LaFeO3 (space group No. 221) was studied in DFT (PBEsol), where its V/N equals 11 Å³ per atom. When LaFeO3 (Pnma) is measured, the volume is 12.14 Å³/atom (275 K, diffraction).
CsNa3 (space group No. 123) was studied in DFT (PBE), where its V/N equals 53 Å³ per atom.